Computed values

Formula & Space group & Case & Method & Result & expt. \\
\hline
MoTiS2Te2 & P3m1, #156 & - & LDA (VWN) & mean density of states in a window of roughly ±0.2 eV centred on EF 0.445 states/eV per atom & - \\
Pd4GeTi & P-6m2, #187 & - & r2SCAN & mean density of states in a window of roughly ±0.2 eV centred on EF 0.688 states/eV per atom & - \\
SrZnO2 & P3m1 & at 0.5 GPa & HSE06@PBE & theoretical smallest direct gap 2.780 eV & SrZnO2 (Pnma): band gap 3.95 eV (nanostructure, optical absorption edge) \\
CuAgMg & Imma, #74 & +2% strain applied along the [010] axis & EAM (force field) & strain energy per atom 1.536 meV/atom; σ (uniaxial, tension positive) 1.387 GPa & - \\